crystal  symmetry  case  method  remark  net spin moment [μB per atom]  lab value
L12 Fe₃Ni  No. 221  -  PW91  -  1.46  -
Se₄Te₄VW₃  No. 156  -  DFT-LDA  -  0.06  -
CrTaSe2Te2  P-6m2  -  r2SCAN meta-GGA  not the ground state  0.35  -
MnFe2Ni9  P4/mmm  +3% biaxial strain in the (110) plane  revPBE  -  1.22  -
Co₃GeS₂Sn  No. 166  -1% biaxial strain in the (0001) plane  GGA-PBEsol  -  0.00  -
Fe₄Si₂Zr  No. 136  -  GGA-PBE  -  0.52  -
Cd3Mn2Te5  R-3m  -  GGA-PBE  not the ground state  0.93  -
S₆Se₂Sn₃V  No. 10  -  PBE+D3(BJ)  -  0.06  -
Fe₂PdPt  No. 65  at 8 GPa  r2SCAN meta-GGA  -  1.71  -
CrN (chromium mononitride)  No. 139  +2.25% shear strain between [110] and [001]  GGA-PBEsol  -  0.00  -
Ge₂MnO₇Sr  No. 63  -  r2SCAN meta-GGA  -  0.00  -
Ca₂CoO₇Sn₂  No. 113  -  PBE+U  -  0.00  -
GdRuNiSi2  I-4m2  +2.25% uniaxial strain along [001]  LDA (VWN)  -  1.41  -
NiO (nickel(II) oxide)  No. 136  on the lattice of ZnO  GGA-PBE  -  0.98  -
palmierite-type strontium orthovanadate  -  -  r2SCAN meta-GGA  -  0.00  -
Ca₂CuFeO₄  No. 123  +1.2% biaxial strain in the (001) plane  RPBE  -  0.43  -
CsCl-type MnNi  -  -4.5% uniaxial strain along [111], other dimensions held  DFT-LDA  -  2.13  -
Ag2CoV2O7  P-421m  -  PBE+U  -  0.25  -
CoNi  No. 194  on the lattice of CoCu  rSCAN  -  1.24  unstrained CoNi (alloy, Fm-3m): saturation moment per atom = 1.235 μB (magnetic induction)
Co₅NiPd₂  No. 156  +1.5% biaxial strain in the (0001) plane  r2SCAN meta-GGA  -  1.29  -
KNaNiF4  I4mm  -  PBE+U  -  0.29  -
CoFe₂Pd₂  No. 107  on the lattice of Fe2CoNi2  DFT-LDA  -  1.40  -
MnNiTe₄Zn₂  No. 25  -  TASK  -  0.85  -
MgCuZn2O4  P3m1  -  GGA-PBEsol  -  0.06  -
Co3Pd  R-3m  -3% biaxial strain in the (0001) plane  DFT-LDA  -  1.29  -
MoReS₃Se  No. 156  -  GGA-PBE  -  0.05  -
AsEuISr  No. 160  +6.75% shear strain between [1-100] and [0001]  HSEsol  -  1.75  -
Mn2NiS2Se  P3m1  -2% biaxial strain in the (11-20) plane  GGA-PBEsol  -  1.21  -
Cr₄CuS₈V  No. 216  +3% biaxial strain in the (001) plane, other dimensions held  GGA-PBE  not the ground state  0.71  -
O₅VW  No. 38  -  DFT-LDA  -  0.08  -
CrGe₄Mn₃  No. 146  -3.6% uniaxial strain along [0001]  GGA-PBEsol  -  0.81  -
AgDyO₂  No. 141  -  r2SCAN meta-GGA  -  1.25  -